First-principles data

According to PET-OMat-S (machine-learned potential), TiSi2C3 (P3m1) (remark: without LO-TO splitting) has a highest optical phonon frequency at Γ of 795 cm^-1. At the PET-OMat-S (machine-learned potential) level, orthorhombic ordered Ta5Ge1.5Si1.5 (Fmm2) shows a formation energy per atom of -0.46 eV/atom. According to PBEsol+D3, cubic BeSe (Fm-3m) has a bulk elastic modulus of 97 GPa. Experimentally, BeSe (zincblende, F-43m) has a bulk modulus of 92 GPa. According to PET-MAD-S 1.6 (machine-learned potential), trigonal WSi3C4 (P3m1) has a lowest ω_opt(Γ) (< 0 if imaginary) of 112.3 cm^-1. At the GW (G₀W₀@PBE) level, trigonal ScGe2SbS5 (P3m1) shows a computed E_g of 0.99 eV. At the PBE level, trigonal Hg2ZnSTe2 (P3m1) shows a ρ of 6.704 g/cm^3, an average nearest-neighbor distance of 2.677 Å, a cell parameter a of 4.430 Å, a unit cell dimension c of 10.99 Å and a ⟨d_NN⟩ (Hg site, 4-fold coordination) of 2.789 Å. At the LDA level, a sheet of FeCoSeTe (remark: doubtful) shows a work function of 3.88 eV. According to r2SCAN, CaPbHf2O6 (P4/mmm) has an elastic stiffness coefficient c33 of 361.7 GPa, an elastic stiffness coefficient c44 of 64.77 GPa, a Poisson's ratio from the Hill-averaged bulk and shear moduli of 0.280, a speed of sound (longitudinal, polycrystalline) of 5.962 km/s, a polycrystalline shear wave velocity of 3.295 km/s and a Debye temperature Θ_D from the average sound velocity of 455.3 K. According to LDA, tetragonal In2AlAsSb2 (I-4m2) has a formation energy per atom of -0.16 eV/atom. At the Tersoff (force field) level, 3C-SiC (F-43m) shows a volume per atom of 10.4 Å³/atom. In experiments on it, the volume is 10.35 Å³/atom (diffraction). At the r²SCAN+D3(BJ) level, ZrSn2S6 (C2/m) (-1.5% biaxial strain in the (001) plane) shows a total energy per atom referenced to zero strain of 5.377 meV/atom and a ⟨σ_∥⟩ (tension positive) of -2.482 GPa. At the r2SCAN level, 3R delafossite YCuO2 (P = 1.5 GPa) shows a cell parameter a of 3.513 Å, a unit cell dimension c of 17.03 Å, a ρ of 5.049 g/cm^3, an average nearest-neighbor distance of 1.927 Å and a ⟨d_NN⟩ (Y site, 6-fold coordination) of 2.273 Å. Measurements on YCuO2 (3-layer polytype, R-3m) at ambient pressure find a = 3.53, c = 17.13 Å (powder). According to r2SCAN, orthorhombic CrCoBr4 (Cmmm) (P = 2 GPa) has a near-Fermi-level density of states (DOS, window half-width ≈ 0.2 eV) of 0.611 states/eV per atom, a spin polarization near E_F of 100 % and a largest single-site spin moment (m_max) of 3.234 μB. At the PBEsol level, rhombohedral ordered Mg0.5Zn0.5O (R-3m) shows a cell parameter a of 3.002 Å, a unit cell dimension c of 29.35 Å, a ρ of 5.292 g/cm^3, an average nearest-neighbor distance of 2.113 Å, a d_min(Zn–first shell) of 2.132 Å and a longest Zn–neighbour distance in the first coordination sphere of 2.140 Å. According to MACE-MPA-0 (machine-learned potential), monoclinic Sc3AlO6 (Cm) has a formation energy per atom of -3.48 eV/atom. At the PBE+D3 level, tetragonal BaIn2 (P4/nmm) (uniaxial strain ε = -3% along [110]) shows a computed E_g of 0.00 eV. At the PBEsol level, monoclinic AuCu3Sn4 (C2/m) ((001) plane strained biaxially by -0.8%) shows a cell parameter a of 12.39 Å, a lattice parameter b of 4.159 Å, a unit cell dimension c of 7.245 Å, a ρ of 9.332 g/cm^3, an average nearest-neighbor distance of 2.580 Å and a d_min(Cu–first shell) of 2.484 Å. At the r2SCAN level, monoclinic Sn2Ge2SeTe3 (Cm) (uniaxial strain ε = +1.5% along [001]) shows a volume per atom of 29.7 Å³/atom. At the PBE+D3(BJ) level, orthorhombic VW2NbS8 (Pmm2) ((010) plane strained biaxially by +0.75%) (remark: doubtful) shows a near-Fermi-level density of states (DOS, window half-width ≈ 0.4 eV) of 0.436 states/eV per atom, a spin polarization near E_F of -4.00 % and a largest single-site spin moment (m_max) of 0.219 μB. At the PET-OMat-S (machine-learned potential) level, tetragonal Pb2WMoO8 (I-4) (remark: without LO-TO splitting) shows a highest optical phonon frequency at Γ of 854 cm^-1. According to HSE06, a 2D slab of As2Te3 (uniaxial strain ε_xx = +1.5%, x ∥ shortest lattice vector) has an electron affinity of 4.11 eV. At the r2SCAN level, monoclinic Ga2Al2SiO8 (C2/m) (remark: without LO-TO splitting) shows a highest optical phonon frequency at Γ of 931 cm^-1. At the AM05 level, hexagonal KCo2Zn9 (P6/mmm) (P = 3 GPa) shows a computed E_g of 0.00 eV. At the PBEsol level, orthorhombic ordered Zr0.2Ti0.8N (Immm) (P = 6 GPa) shows a longest Ti–neighbour distance in the first coordination sphere of 2.165 Å and a ΔV/V_0 of -1.978 %. According to EAM (force field), dhcp Al has a modulus of rigidity (Hill average) of 22.83 GPa, a Young's modulus (Voigt–Reuss–Hill average) of 62.13 GPa, an elastic stiffness coefficient c11 of 126.1 GPa, an elastic stiffness coefficient c12 of 67.80 GPa, an elastic stiffness coefficient c13 of 52.65 GPa and an elastic stiffness coefficient c33 of 88.45 GPa. Experiment gives Al (Fm-3m) a shear modulus of 25 GPa. Experiment gives Al (fcc, Fm-3m) a Young's modulus of 70 GPa. According to PBE, tetragonal KCuNbN2 (P-4m2) ((100) plane strained biaxially by +0.8%) has a computed E_g of 0.00 eV. At the mBJ level, tetragonal HfVO4 (P-4m2) shows a harmonic average of the effective mass of holes over crystal directions of 2.680 m_e and a largest single-site spin moment (m_max) of 0.869 μB. At the MACE-MPA-0 (machine-learned potential) level, Al2Co (P4/mmm) shows a volume per atom of 14.7 Å³/atom. At the LDA level, hexagonal HfSeTe (P6_3mc) shows a near-Fermi-level density of states (DOS, window half-width ≈ 0.2 eV) of 0.305 states/eV per atom. According to vdW-DF2, CuAu-ordered In0.5Ga0.5P (P-4m2) (remark: without LO-TO splitting) has a highest optical phonon frequency at Γ of 302 cm^-1. Measurements on In0.5Ga0.5P (alloy, F-43m) find a highest zone-centre phonon of 372 cm⁻¹ (infrared transmission). At the PET-OMat-S (machine-learned potential) level, rhombohedral InBN2 (R3m) (remark: doubtful: the cell is unstable against strain in DFT) shows an elastic stiffness coefficient c11 of -168.9 GPa, an elastic stiffness coefficient c12 of 491.2 GPa, an elastic stiffness coefficient c13 of 103.5 GPa, an elastic stiffness coefficient c33 of 488.9 GPa and an elastic stiffness coefficient c44 of 47.82 GPa. At the PET-OMat-S (machine-learned potential) level, CdGeBi4P2 (P-6m2) (at 3 GPa) shows a volume per atom of 25.7 Å³/atom.